Computed values

* wurtzite cadmium selenide(10-10) slab, t_film = 11.1 Å: HSEsol calculated energy band gap 2.05 eV [experiment: bulk CdSe (α, P63mc): band gap = 1.74 eV (298 K)]
* cubic FeTi₂O₄ (Fd-3m): PBEsol calculated energy band gap 0.00 eV
* monoclinic GaAl₂N₃ (Cm): LDA calculated energy band gap 3.35 eV [experiment: GaAl2N3 (alloy, P63mc): band gap = 4.87 eV (film, optical transmittance and reflectance)]
* monoclinic ordered Sn₀.₅Ge₀.₅Te(010) slab (Cm), t_film = 10.7 Å: HSE06@PBE calculated energy band gap 0.94 eV
* monoclinic Zr₂WTiSe₈ (P2/m), 2D slab, N = 2 layers: rev-vdW-DF2 calculated energy band gap 0.00 eV
* monoclinic Ca₄SnPbO₈ (P2/m): LDA (VWN) calculated energy band gap 1.83 eV
* monoclinic ordered W₀.₅Mo₀.₅Te₂ (Cm), 2D slab, N = 3 layers: PBE0@PBE calculated energy band gap 1.87 eV
* trigonal calcium zirconate (P3m1): HSE06@PBE calculated energy band gap 5.54 eV